Computed values

ordered In₀.₅Al₀.₅Sb₀.₅As₀.₅(112̄0) surface (P3m1), 4.3 Å thick film / HSE06 hybrid DFT / calculated smallest direct gap 2.375 eV
F6 Mg2 Sr1 (P3̄1m) / HSEsol / calculated smallest direct gap 9.296 eV
Li2 O3 Si1(110) surface (Cmc2₁), 9.3 Å thick film / PBEsol+D3(BJ) / calculated smallest direct gap 4.372 eV
RaO, (11-20) film, about 12 Å thick / HSEsol+SOC / calculated smallest direct gap 1.906 eV
Ge1 Se1 (R3̄m), sheet, layer count 3 / LDA (VWN) / calculated smallest direct gap 0.769 eV [expt.: Ge1 Se1 (Pnma): smallest direct gap 1.52 eV (nanostructure, 4 layers, diffuse reflectance)]
H1 K1 Sn1(100) surface (Ama2), 14.0 Å thick film / SCAN / calculated smallest direct gap 0.380 eV
K1 Na1 Rb1 Sb1(101̄0) surface (P3̄m1), 14.6 Å thick film / r2SCAN meta-GGA (remark: doubtful: the gap is so narrow that the bands may be crossed or inverted) / calculated smallest direct gap 0.027 eV
Ag1 Br1 H3 N1 (P2₁/m) / vdW-DF2 / calculated smallest direct gap 2.522 eV
InAlPAs (Pmm2) / HSE06 hybrid DFT / calculated smallest direct gap 1.883 eV
B2 Ga3 N1 P4(112̄0) surface (R3m), 6.9 Å thick film / HISS+SOC / calculated smallest direct gap 2.159 eV
ordered PbSe₀.₅Te₀.₅(100) surface (Pmmn), 8.8 Å thick film / HSE06 hybrid DFT / calculated smallest direct gap 1.307 eV [expt.: bulk PbSe0.5Te0.5 (alloy, Fm-3m): band gap 0.3 eV (300 K, optical gap)]
B1 Cs1 H4, (001) film, around 14 Å in thickness, indices relative to the ordered structure's axes / HSE06 hybrid DFT / calculated smallest direct gap 6.631 eV
ordered In₀.₂Ga₀.₄Al₀.₄Sb(010) surface (Cm), 6.6 Å thick film / HSE06 hybrid DFT / calculated smallest direct gap 0.929 eV
F3 Na1(112̄0) surface (R3̄m), 7.4 Å thick film / HSE06 hybrid DFT / calculated smallest direct gap 4.370 eV
I1 Na1 O4(001) surface (C2/c), 11.7 Å thick film / HSE06 hybrid DFT / calculated smallest direct gap 4.037 eV
Ag2 K1 Sb1 Se4 (I4̄2m) / HSE06 hybrid DFT / calculated smallest direct gap 1.832 eV
Na3 S4 Ta1(100) surface (I4̄2m), 6.2 Å thick film / HSE06 hybrid DFT / calculated smallest direct gap 3.600 eV
Re1 S6 Ta1 W1 (Cm), sheet, 1-layer-thick film / HSE12s+SOC / calculated smallest direct gap 1.489 eV
Ge1 O4 Zr1(110) surface (I4₁/amd), 11.9 Å thick film / HSE06 hybrid DFT / calculated smallest direct gap 5.534 eV
Ruddlesden-Popper Sr₂TiO₄(001) surface (I4/mmm), 18.8 Å thick film / DFT (PBEsol) / calculated smallest direct gap 2.102 eV
Be1 Se2 Zn1(010) surface (Pmc2₁), 19.8 Å thick film / DFT-LDA / calculated smallest direct gap 2.153 eV
F7 Rb1 Tl2(100) surface (Cmmm), 13.8 Å thick film / DFT (PBEsol) / calculated smallest direct gap 2.275 eV
Cs2PbBr4 (C2/m) / HISS+SOC / calculated smallest direct gap 3.659 eV / hole mass (harmonic mean over directions) 1.874 m_e
ordered Cd₀.₆Hg₀.₄Se₀.₄Te₀.₆(010) surface (Cm), 6.7 Å thick film / HSEsol / calculated smallest direct gap 1.797 eV
Hf1 S5 Se3 Sn3 (Pm), sheet, layer count 2 / HSE06+D3 / calculated smallest direct gap 1.651 eV
Br3 Ca1 In1, (010) film, thickness ≈ 14 Å, Tl substituted for the outermost In / HSE06 hybrid DFT / calculated smallest direct gap 3.853 eV
K2 Na1 Nb1 O4 (I4̄) / HSE06 hybrid DFT / calculated smallest direct gap 5.482 eV
In2 S3 (Cm) / r2SCAN+D3(BJ) / calculated smallest direct gap 1.829 eV [expt.: In2 S3 (β, I41/amd): smallest direct gap 2.03 eV (300 K, optical)]
Mg1 O3 Zn2(112̄0) surface (P3̄m1), 7.5 Å thick film / r2SCAN+D3(BJ) / calculated smallest direct gap 1.049 eV [expt.: Mg1 O3 Zn2 (alloy, P63mc): band gap 3.99 eV (film, optical transmission)]
Ag2 F5 Pd1(110) surface (C2/c), 9.6 Å thick film / HSE06 hybrid DFT / calculated smallest direct gap 0.537 eV
Cu2 Hf1 Se3 (C2/m) / HSE06 hybrid DFT / calculated smallest direct gap 1.552 eV
CsSnS3, (110) film, about 7 Å thick / WC / calculated smallest direct gap 2.017 eV